DFT-r2SCAN run on ZrN (P-62m) finished: bulk modulus = 219 GPa [experimental value: ZrN (Fm-3m): bulk modulus 248 GPa]
DFT-HSE06 run on Nb5Pb (Cmmm) finished: bulk modulus = 171 GPa
PET-MAD-S 1.6 (machine-learned potential) run on HfV2WO10 (P4) finished: bulk modulus = 76 GPa
PET-OMAD-S (machine-learned potential) run on Ru3Pd3Al5Sn (Cmm2) finished: bulk modulus = 177 GPa
DFT-r2SCAN run on Co2GaGe (Fm-3m) finished: bulk modulus = 180 GPa
DFT-PBEsol run on β-FeB (Pnma) finished: bulk modulus = 317 GPa [experimental value: bulk modulus 248 GPa (powder, X-ray diffraction in a diamond anvil cell to 24 GPa)]
MACE-MPA-0 (machine-learned potential) run on ZrCu6Al (P4/mmm), on the lattice of ZrPt6Al finished: bulk modulus = 59 GPa
DFT (LDA) run on Au5Al (P4/mmm) (remark: doubtful: it relaxed to a cell whose proportions differ from the given one's by over 8%) finished: bulk modulus = 182 GPa